| Compound | Symmetry | Case | Functional | Remark | Volume per atom [Å³ per atom] | experimental value |
|---|---|---|---|---|---|---|
| HgMn$_3$S$_2$Te$_2$ | P3m1, no. 156 | - | r2SCAN | not the ground state | 27.7 | - |
| Mn$_4$TiSc | F$\bar{4}$3m, no. 216 | biaxially strained by -2% in the (111) plane | PET-OMat-S (machine-learned potential) | - | 13.1 | - |
| Pd$_7$Ti | Fm$\bar{3}$m, no. 225 | biaxially strained by +3% in the (001) plane | PBEsol | - | 14.8 | - |
| K2TlVSe4 | I-42m | -1% uniaxial strain along [001] | PET-OMat-S+D3(BJ) (machine-learned potential) | - | 29.1 | - |
| InNa$_3$P$_2$ | Ibam, no. 72 | biaxially strained by -3% in the (001) plane | PBEsol | - | 23.6 | unstrained InNa3P2 (P21/c): volume = 22.15 Å³/atom (diffraction) |
| ordered Ti$_2$Se$_{0.5}$S$_{0.5}$ | P$\bar{6}$m2, no. 187 | - | PET-MAD-S 1.6 (machine-learned potential) | - | 16.7 | - |
| SnInLa$_2$ | P4/mmm, no. 123 | - | PET-MAD-S 1.6 (machine-learned potential) | - | 30.4 | - |
| PdLaSi | P$\bar{6}$m2, no. 187 | - | LAK | - | 23.4 | - |
| MoSiGe | P3$_2$12, no. 153 | biaxially strained by +1.5% in the (0001) plane | rev-vdW-DF2 | - | 14.9 | - |
| CaTaNO2 | No. 99 | - | WC | - | 13.1 | - |
| MgAl2O4 | Cmcm | +1.5% uniaxial strain along [100] | r2SCAN | - | 8.6 | unstrained MgAl2O4 (Fd-3m): volume = 9.42 Å³/atom (diffraction) |
| ordered Sn$_{0.25}$Ge$_{0.75}$ | P3m1, no. 156 | uniaxial [11$\bar{2}$0] strain of -2% | PBEsol | - | 25.3 | - |
| Sc$_3$SiSe$_2$ | Immm, no. 71 | - | r2SCAN+SOC | - | 20.5 | - |
| SnSiGe2 | Pmm2 | at 4.5 GPa | GFN1-xTB (tight binding) | - | 24.2 | - |
| Hg$_3$BeS$_2$Se$_2$ | Fmm2, no. 42 | biaxially strained by -1% in the (001) plane | TM | - | 23.6 | - |
| YHfTiIr2 | No. 22 | - | LDA | - | 19.6 | - |
| NbRuAl | P-6m2 | - | WC | - | 15.4 | - |
| MoVS2Se2 | P3m1 | at 1 GPa | r2SCAN+D3(BJ) | - | 18.5 | - |
| InB$_3$N$_4$ | Cm, no. 8 | biaxially strained by -0.5% in the (001) plane | r2SCAN | - | 8.6 | - |
| TiIrCu | Cmcm | - | PBEsol | - | 13.7 | - |
| Pd$_2$GaNb | F222, no. 22 | - | PBEsol | - | 15.1 | - |
| Zn$_3$Se$_2$Te | Pmm2, no. 25 | - | PET-OMat-S (machine-learned potential) | - | 25.5 | - |
| alpha-gallium nitride | - | uniaxial [11$\bar{2}$0] strain of +1.2% | rMS-RPBEl | - | 11.6 | unstrained GaN (P63mc): volume = 11.52 Å³/atom (diffraction) |
| SnCd$_5$S$_4$Se$_2$ | P$\bar{3}$m1, no. 164 | - | r2SCAN+SOC | - | 21.8 | - |
| Ga$_4$BP$_4$Sb | R3m, no. 160 | at a pressure of 12 GPa | r2SCAN+SOC | - | 17.9 | - |
| 6H-silicon carbide | P6$_3$mc, no. 186 | biaxially strained by +2% in the (11$\bar{2}$0) plane | GFN1-xTB (tight binding) | - | 11.6 | unstrained SiC (6-layer polytype, P63mc): volume = 10.36 Å³/atom (diffraction) |
| GaBP$_2$ | R3m, no. 160 | biaxially strained by +3% in the (0001) plane | optPBE-vdW | - | 17.1 | - |
| BeBaSbH | P3m1, no. 156 | - | PBEsol | - | 20.4 | - |
| CdBeSe$_2$ | P$\bar{4}$m2, no. 115 | - | r2SCAN+D3(BJ) | - | 22.1 | - |
| TiBaLi$_2$O$_4$ | I$\bar{4}$2m, no. 121 | uniaxial [001] strain of +0.75% | rigid-ion Morse (force field) | - | 13.4 | - |
| Sr2CaInN | No. 123 | - | WC | - | 26.7 | - |
| ordered Ti$_2$BiSb$_{2.5}$As$_{0.5}$ | Amm2, no. 38 | - | LDA | - | 20.7 | - |